{"compound": "1T-hafnium(IV) sulfide", "space_group": "#164", "system": "uniaxial [11-20] strain of -0.75%", "method": "HSE06+D3(BJ)", "computed direct band gap [eV]": 2.760}
{"compound": "LaGeN2F", "space_group": "#63", "method": "PET-OMat-S (machine-learned potential)", "frequency of the lowest Γ-point optical mode (negative values denote imaginary frequencies) [cm^-1]": 63.74}
{"compound": "HfCuSi2", "space_group": "#129", "method": "DFT-r2SCAN", "E_f [eV atom⁻¹]": -0.5}
{"compound": "Cs2SrMg2S4", "space_group": "C2/m", "system": "+0.8% biaxial strain in the (001) plane", "method": "DFT-HSE06", "remark": "without LO-TO splitting", "maximum zone-center phonon frequency (no LO-TO splitting) [cm^-1]": 386}
{"compound": "Rh2Cu3", "space_group": "R-3m", "system": "on the lattice of Au2Cu3", "method": "LDA (VWN)", "average DOS within approximately ±0.2 eV of the Fermi level [states/eV per atom]": 1.273, "spin polarization near the Fermi level [%]": -43.44, "max. atomic spin moment ms [μB]": 0.737}
{"compound": "tin(IV) hydride", "space_group": "#15", "method": "HSE06+BSE", "binding energy Eb of the lowest-energy direct exciton [eV]": 1.270, "EX (lowest bright state) [eV]": 5.414, "refractive index at λ = 589 nm from the Bethe–Salpeter equation": 1.854}
{"compound": "LaEuPo2", "space_group": "P4/mmm", "method": "PBEsol+SOC", "net spin moment [μB/atom]": 1.7}
{"compound": "SnPbGe4S2Te4", "space_group": "#8", "system": "under biaxial strain of +1.5% in the (001) plane", "method": "DFT-HSE06", "remark": "without LO-TO splitting", "maximum zone-center phonon frequency (no LO-TO splitting) [cm^-1]": 221}
{"compound": "NiAs-type titanium monosulphide", "system": "uniaxial [1-100] strain of -2.4%", "method": "DFT-HSE06", "frequency of the lowest Γ-point optical mode (negative values denote imaginary frequencies) [cm^-1]": 255.4}
{"compound": "sodium zirconium oxide", "space_group": "#15", "method": "DFT-PBEsol", "E_f [eV atom⁻¹]": -2.5, "expt.": "formation enthalpy -1686 kJ/mol, or -2.913 eV/atom (powder, 298.15 K, hydrofluoric-acid solution calorimetry)"}
{"compound": "Ba2Ag5AsSe5S", "space_group": "#8", "method": "SevenNet-0 (machine-learned potential)", "remark": "without LO-TO splitting", "maximum zone-center phonon frequency (no LO-TO splitting) [cm^-1]": 213}
{"compound": "Sr2YAlAg2Se6", "space_group": "#8", "method": "DFT-r2SCAN", "ΘD (elastic) [K]": 246.4}
{"compound": "thortveitite (Sc2Si2O7)", "space_group": "C2/m", "system": "+1.2% biaxial strain in the (001) plane", "method": "DFT-PBEsol", "atomic volume [Å³ per atom]": 12, "expt.": "unstrained Sc2Si2O7 (C2/m): volume 11.47 Å³/atom (diffraction)"}
{"compound": "K2ZrTeO6", "space_group": "Fm-3m", "method": "LDA+U", "bulk modulus [GPa]": 177}
{"compound": "Zr6CuGa", "space_group": "#200", "method": "DFT-r2SCAN", "room-temperature resistivity [uOhm cm]": 65}
{"compound": "Mg4SeTe3", "space_group": "#121", "system": "under biaxial strain of +1.6% in the (001) plane", "method": "evGW@r2SCAN", "computed E_gap [eV]": 3.9}